Crystal  Symmetry  Case  Theory  Remark  Result  measured
4H-SiC  -  -  DFT-PBEsol  -  relative permittivity εr (electronic contribution, averaged over directions) 7.221  electronic permittivity = 6.78 (4-layer polytype, along c, fit to measured refractive indices)
monoclinic Ir2Pt2GeSi3  #6  +3% uniaxial strain along [100], other dimensions held  DFT-PBEsol  -  N(E) within ~0.2 eV of EF 0.180 states/eV per atom; E(ε) − E(0) 15.00 meV/atom; applied uniaxial stress (σ > 0 for tension) 10.64 GPa  -
hexagonal WSTe  #187  on the lattice of ReSTe  DFT (LDA)  doubtful: the gap is so narrow that the bands may be crossed or inverted  theoretical band gap 0.08 eV  -
monoclinic LaAgSeTe  #14  -  DFT-PBE  -  electron band mass 0.27 m_0  -
monoclinic WTi3Si2Ge2  #6  -  rSCAN  doubtful: it includes the strain energy of another functional's geometry  formation enthalpy -0.31 eV atom⁻¹  -
Y2GaSbN4  P3m1  at 3 GPa  SevenNet-0 (machine-learned potential)  -  V/N 15.7 Å3/atom  -
cubic Cs2SnBr6  -  -  MACE-MPA-0 (machine-learned potential)  -  incompressibility 9 GPa  bulk modulus = 11 GPa (powder, synchrotron X-ray diffraction to 20 GPa)
monoclinic Si8C5Ge3  #8  -  DFT-r2SCAN  -  length of lattice vector a 22.88 Å; lattice parameter b 3.330 Å; lattice constant c 5.953 Å; density 3.805 g/cm3; mean nearest-neighbour (NN) spacing 1.988 Å; angle between the a and c axes of the conventional cell 104.7 deg  -